Q: What does r²SCAN give for CdTe₂Zn in P3m1?
A: The lattice constant a is 4.460 Å, the unit-cell edge length c is 7.393 Å, the density is 5.644 g/cc, the average nearest-neighbour interatomic distance is 2.701 Å and the minimum atomic pair distance r_min is 2.651 Å.

Q: What does DFT-LDA give for FeMnPt in P3m1?
A: The cell volume per atom is 11.7 Å³/atom.

Q: What does GGA-PBEsol give for a sheet of Cr2I5Br?
A: The net magnetization is 0.75 Bohr magnetons per atom.

Task: estimate the GGA-PBE result for the (101) surface of PdPb2 in I4/mcm (6.8 Å film).
Answer: E_surf 0.52 J/m^2

Task: estimate the GGA-PBE result for a free-standing 2D crystal of BiS₃Sb (remark: doubtful).
Answer: ionization energy 5.70 eV

Task: estimate the GGA-PBEsol result for a (10-10) slab of wurtzite cadmium sulfide in P6₃mc (14.3-Å-thick slab).
Answer: ionization energy 5.93 eV
In the lab, CdS (P63mc) shows an ionisation energy of 7.21 eV.

Q: What does GGA-PBEsol give for a (010) slab of C54 titanium disilicide in Fddd (6.1-Å-thick slab)?
A: The D(E) averaged from about 0.2 eV below to about 0.2 eV above EF is 0.611 states/eV per atom.

Task: estimate the GGA-PBE result for CNTi₂ in R-3m.
Answer: D(E) averaged from about 0.2 eV below to about 0.2 eV above EF 0.339 states/eV per atom and mean magnitude of the group velocity on the Fermi surface 5.873 10⁵ m/s

Task: estimate the GGA-PBE result for a vanadium-on-Zn substitution in CdMg₂Te₄Zn in P3m1 (1 out of 4) (remark: doubtful).
Answer: net magnetic moment of the simulation cell (spin only) 3 μB and highest spin magnetic moment among all atomic sites 2.408 μB

Task: estimate the GGA-PBEsol result for Sb₄SeTe₅ in C2/m.
Answer: lowest zone-center optical phonon frequency (negative if imaginary) 38.65 cm-1

Q: What does PBE+D4 give for a (001) slab of B1 potassium fluoride (8.1-Å-thick slab)?
A: The electron affinity χ is 0.68 eV.

Task: estimate the r²SCAN result for neutral antisite Bi on the Sb sublattice (BiSb) in a sheet of BiGeSbSe₄ (28-atom supercell, referenced to the pure elements) (remark: doubtful: it includes the strain energy of another functional's geometry).
Answer: E_f -0.41 eV

Q: What does HSE06@PBE give for a (001) slab of KS₂Sb in C2/c (8.9-Å-thick slab)?
A: The calculated smallest direct gap is 2.169 eV.
Experiment gives bulk KS2Sb (C2/c) a band gap of 1.67 eV (polycrystal, 300 K, database entry flagged as not calculated).

Task: estimate the GGA-PBE result for a free-standing 2D crystal of SSeW in R3m (thickness of 2 layers) (remark: doubtful).
Answer: ionization energy 4.27 eV

Q: What does r²SCAN give for CoIr₂Ni₅Si₈ in Pm?
A: The density is 7.971 g/cc, the average nearest-neighbour interatomic distance is 2.288 Å, the lattice constant a is 7.830 Å, the unit-cell parameter b is 3.282 Å, the unit-cell edge length c is 7.834 Å and the interaxial angle β in the conventional cell is 95.70 deg.

Task: estimate the GGA-PBEsol result for a neutral N vacancy (VN) (site 2 of 3) in CN₃Ti₂Zr₂ in R3m (32-atom supercell, referenced to the pure elements).
Answer: E_f 3.14 eV

Q: What does GGA-PBE give for CuFeY₃ in P6₃/m (remark: doubtful: it includes the strain energy of another functional's geometry)?
A: The mixing energy relative to Y₃Cu₂ and Y₃Fe₂ in the P63/m structure is 14.37 meV per atom.

Task: estimate the GGA-PBEsol result for neutral antisite Ta on the Co sublattice (TaCo) in Co₆NbTa in Fm-3m (32 atoms/cell).
Answer: D(E) averaged from about 0.4 eV below to about 0.4 eV above EF 0.997 states/eV per atom

Q: What does GGA-PBEsol give for a (10-10) slab of AuFeTe₂ in P-3m1 (3.6-Å-thick slab) (remark: doubtful)?
A: The E_surf is 0.69 J/m^2.

Task: estimate the revPBE result for LiAg in P63/mmc.
Answer: D(E) averaged from about 0.2 eV below to about 0.2 eV above EF 0.316 states/eV per atom and mean magnitude of the group velocity on the Fermi surface 10.34 10⁵ m/s

Q: What does HSE06@PBE give for a sheet of In4Ga2TeSe5 in Cm (1 layer)?
A: The calculated energy gap is 1.83 eV.

Q: What does GGA-PBE give for a (10-10) slab of C₂CrTi in R-3m (3.4-Å-thick slab) (remark: doubtful)?
A: The D(E) averaged from about 0.2 eV below to about 0.2 eV above EF is 0.861 states/eV per atom.

Q: What does rSCAN give for a (11-20) slab of MgO₂Zn in P3m1 (9.8-Å-thick slab)?
A: The calculated smallest direct gap is 2.589 eV.
As measured, MgO2Zn (alloy, P63mc) has a band gap of 4.5 eV (film).

Q: What does SCAN give for GeO₇SiY₂ in Cm (remark: doubtful: it includes the strain energy of another functional's geometry)?
A: The ΔHf is -3.23 eV atom⁻¹.

Q: What does GGA-PBE give for a (0001) thin film of lanthanum trialuminide (thickness ~9 Å, Au replacing the outermost Al atoms)?
A: The D(E) averaged from about 0.2 eV below to about 0.2 eV above EF is 0.652 states/eV per atom.

Task: estimate the PW91 result for a (010) thin film of AsPTa₂ (approximately 8 Å in thickness, {100}-oriented in the parent tetragonal frame, bismuth in place of the outermost arsenic).
Answer: workfunction 4.39 eV

Q: What does GGA-PBE give for a Cl-on-I substitution (ClI) in rock salt potassium iodide (1 out of 16)?
A: The calculated largest spacing between adjacent energy levels near the Fermi level is 3.843 eV and the calculated occupied-unoccupied gap is 3.843 eV.
In the lab, undoped KI (rocksalt, Fm-3m) shows a band gap of 6.3 eV (80 K, direct, Γ15(3/2)-Γ1 interband threshold, optical absorption).

Task: estimate the GGA-PBEsol result for a (010) slab of BiLi₂LuS₄ in C2/m (7.7-Å-thick slab).
Answer: E_surf 0.66 J/m^2

Q: What does r²SCAN+rVV10 give for a (001) slab of Al₂Ge₂O₇ in C2/c (4.6-Å-thick slab) (remark: doubtful: it includes the strain energy of another functional's geometry)?
A: The E_surf is 1.72 J/m^2.

Q: What does GGA-PBE give for the (11-20) surface of Ga2AsSb in P3m1 (8.4 Å film)?
A: The calculated smallest direct gap is 1.083 eV.
As measured, bulk GaAs0.5Sb0.5 (alloy, F-43m) has a band gap of 0.81 eV.

Q: What does PBEsol+D3 give for an I-on-Se substitution (ISe) in In₂SSe in R3m (1 out of 7) (remark: doubtful)?
A: The net magnetic moment of the simulation cell (spin only) is 0.006 μB and the highest spin magnetic moment among all atomic sites is 0.001 μB.

Q: What does rev-vdW-DF2 give for a (10-10) thin film of zirconium nitride (thickness ~8 Å, Nb replacing the outermost Zr atoms)?
A: The workfunction is 3.69 eV.